DFT results

r²SCAN gives GeTiZr in I4/mmm, No. 139 a volume of 18 Å³ per atom.
r²SCAN predicts that Ag<sub>2</sub>LiS<sub>4</sub>Sb in I-4, No. 82 (ε_[110] = +1%, uniaxial) has a volume of 23 Å³ per atom.
GGA-PBEsol gives Al<sub>3</sub>InP<sub>4</sub> in P3m1, No. 156 a volume of 22 Å³ per atom.
N12 gives RhSn<sub>2</sub> in Fm-3m, No. 225 a volume of 21 Å³ per atom. In experiments on RhSn2 (I4/mcm), the volume is 19.25 Å³/atom (diffraction).
SevenNet-l3i5 (machine-learned potential) predicts that AlCo<sub>2</sub>Ge<sub>2</sub> in P-3m1, No. 164 has a volume of 14 Å³ per atom.
GGA-PBEsol predicts that dicobalt carbide in Pnnm, No. 58 (ε_[100] = -1.2%, uniaxial) has a volume of 9 Å³ per atom. As measured, unstrained Co2C (Pnnm) has a volume of 9.38 Å³/atom (diffraction).
r2SCAN+D3(BJ) predicts that IrSeF in R3m has a volume of 17 Å³ per atom.
mBEEF gives LiS<sub>2</sub>Y in I4<sub>1</sub>/amd, No. 141 a volume of 21 Å³ per atom.